{"compound": "KNaLa2V2O8", "space_group": "P4mm", "method": "r²SCAN", "B_0 [GPa]": 83}
{"compound": "GdY7Si8O28", "space_group": "P1", "method": "r²SCAN", "B_0 [GPa]": 115}
{"compound": "Ti3Pt4Sb4", "space_group": "I-42m", "method": "r2SCAN+rVV10", "B_0 [GPa]": 138}
{"compound": "Al3RhO6", "space_group": "Pc", "method": "r²SCAN", "B_0 [GPa]": 251}
{"compound": "CaCo2Ge2", "space_group": "I4/mmm", "method": "r²SCAN", "B_0 [GPa]": 85}
{"compound": "ZnBeTe2", "space_group": "I-42d", "method": "r²SCAN", "B_0 [GPa]": 54}
{"compound": "CaThSi2", "space_group": "C2/c", "method": "r²SCAN", "B_0 [GPa]": 75}
{"compound": "MgZnAl4O8", "space_group": "F-43m", "method": "r²SCAN", "B_0 [GPa]": 206}
{"compound": "KRh6Ga4Te2", "space_group": "P4/mmm", "method": "r2SCAN+rVV10", "B_0 [GPa]": 75}
{"compound": "BaCaSi", "space_group": "P4/nmm", "method": "r2SCAN+rVV10", "B_0 [GPa]": 33}
{"compound": "Sn3As2O", "space_group": "Cm", "method": "r²SCAN", "B_0 [GPa]": 40}
{"compound": "Ni2SiO4 olivine", "experimental value": "bulk modulus = 165 GPa (olivine, 300 K, Brillouin spectroscopy)", "method": "r2SCAN+U+rVV10", "B_0 [GPa]": 167}
{"compound": "BaSiP2", "space_group": "I-42d", "method": "r2SCAN+rVV10", "B_0 [GPa]": 60}
{"compound": "Ba2CaH6", "space_group": "Fm-3m", "method": "r²SCAN", "B_0 [GPa]": 25}
{"compound": "Ti4MoC5", "space_group": "R-3m", "method": "r²SCAN", "B_0 [GPa]": 282}
{"compound": "CuIn3P2S2", "space_group": "P-4m2", "method": "r²SCAN", "B_0 [GPa]": 70}
{"compound": "rock-salt MgTe", "method": "r²SCAN", "B_0 [GPa]": 50}
{"compound": "CoPdPt", "space_group": "R-3m", "method": "r²SCAN", "B_0 [GPa]": 218}
{"compound": "AlCrVO7", "space_group": "P-1", "method": "r²SCAN", "B_0 [GPa]": 107}
{"compound": "Heusler Fe2TiAl", "method": "r²SCAN", "B_0 [GPa]": 195}
{"compound": "Be2InAsTe2", "space_group": "Cmc21", "method": "r2SCAN+rVV10", "B_0 [GPa]": 59}
{"compound": "ordered InTe0.5S0.5", "space_group": "R3m", "method": "r²SCAN", "B_0 [GPa]": 19}
{"compound": "BeAl2SnAs4", "space_group": "I-42m", "method": "r2SCAN+rVV10", "B_0 [GPa]": 73}
{"compound": "Ta2PtC2", "space_group": "I4/mmm", "method": "GGA-PBEsol", "B_0 [GPa]": 298}